Calculated properties

PBEsol predicts that the (110) surface of Pd8ZnIn2 in C2/m (7.8 Å film) has a theoretical bandgap energy of 0.00 eV.
r2SCAN predicts that the CdHg2SeTe2 (100) surface in Cmc21, No. 36 (slab thickness = 6.7 Å) has a theoretical bandgap energy of 1.70 eV.
SCAN+rVV10 predicts that the TaVWSi6 (010) surface in Fmm2, No. 42 (slab thickness = 15.8 Å) has a theoretical bandgap energy of 0.00 eV.
HISS predicts that rhombohedral SrUO4 has a theoretical bandgap energy of 4.44 eV.
HSE06 predicts that PtCu in Pm-3m has a theoretical bandgap energy of 0.00 eV.
HSE06+D3(BJ) gives SiBiTe3 in P-31m a theoretical bandgap energy of 0.84 eV. Experimentally, SiBiTe3 (R-3) has a band gap of 0.25 eV (infrared absorption edge).
HSE06 predicts that Hf4Ru3Ir in I4/mmm, No. 139 has a theoretical bandgap energy of 0.00 eV.
rev-vdW-DF2 gives Y4Au3Zn in P4/mmm, No. 123 a theoretical bandgap energy of 0.00 eV.